Simulation summary

DFT-r2SCAN predicts that a (101)-oriented Nb4GaSb2 surface (No. 140) (6.7 Å thick film) has a calculated bandgap of 0.00 eV.

rVV10 predicts that Y2CI2 (No. 166) has a calculated bandgap of 0.49 eV.

rMS-RPBEl gives a (001)-oriented Y5AuTe4 surface (No. 87) (9.1 Å thick film) a calculated bandgap of 0.00 eV.

r²SCAN+D3(BJ) predicts that the (11-20) surface of GeC (P-6m2) (8.0 Å film) has a calculated bandgap of 0.00 eV.

DFT-HSE06 gives a (100) film of CaMgPd (ca. 14 Å thick, outermost magnesium exchanged for indium) a calculated bandgap of 0.00 eV.

DFT-HSE06 predicts that a (110) film of WIr (ca. 8 Å thick, outermost iridium exchanged for rhodium) has a calculated bandgap of 0.00 eV.

DFT-HSE06 gives a (110) film of Sc2NiGa (about 9 Å thick (on the ordered crystal's own axes), with Co for the outermost Ni) a calculated bandgap of 0.00 eV.

DFT (LDA) predicts that B2AsP (No. 115) has a calculated bandgap of 0.92 eV.

sX-LDA predicts that Al2GeO5 (No. 63) has a calculated bandgap of 5.90 eV.

DFT-HSE06 predicts that PbGe2F6 (No. 12) has a calculated bandgap of 4.32 eV.

DFT-HSE06 predicts that a (001)-oriented LiFeSn2O6 surface (No. 15) (5.5 Å thick film) (remark: not the ground state) has a calculated bandgap of 3.17 eV.

PBEsol+DMFT predicts that a (100)-oriented CoPt2Cu surface (No. 139) (7.6 Å thick film) has a calculated bandgap of 0.00 eV.

PBEsol+DMFT predicts that MgCu2O3 (No. 59) has a calculated bandgap of 2.55 eV. When it is measured, the band gap is 1.0 eV.

DFT-HSE06 gives a (100)-oriented CsLiCl2 surface (No. 129) (12.1 Å thick film) a calculated bandgap of 6.02 eV.

PBEsol+DMFT predicts that VCrRuGa (No. 216) has a calculated bandgap of 0.00 eV.

DFT (LDA) predicts that the (010) surface of Hf4RhPd (Cmmm) (10.5 Å film) has a calculated bandgap of 0.00 eV.

evGW0@PBEsol gives rutile SnO2 a calculated bandgap of 2.88 eV. In the lab, it shows a band gap of 3.6 eV (rutile, single crystal).

vdW-DF predicts that HfNbN2 (No. 57) has a calculated bandgap of 0.00 eV.

GW (G₀W₀@r²SCAN) gives a sheet of Na2ZrCl6 (No. 148) (1-layer-thick film) a calculated bandgap of 7.70 eV.

mTASK gives a (110)-oriented BaHfWN4 surface (No. 11) (7.9 Å thick film) a calculated bandgap of 2.83 eV.

DFT-HSE06 gives a (110)-oriented FeNi5 surface (No. 123) (5.2 Å thick film) a calculated bandgap of 0.00 eV.

DFT-r2SCAN predicts that a (001)-oriented Zr3Au2Zn4 surface (No. 12) (21.0 Å thick film) has a calculated bandgap of 0.00 eV.

DFT-PBEsol gives a (001)-oriented YNiAu surface (No. 14) (10.3 Å thick film) a calculated bandgap of 0.00 eV.

DFT-HSE06 predicts that rocksalt PbSe has a calculated bandgap of 0.79 eV. Measurements on PbSe (Fm-3m) find a band gap of 0.26 eV (rocksalt, direct).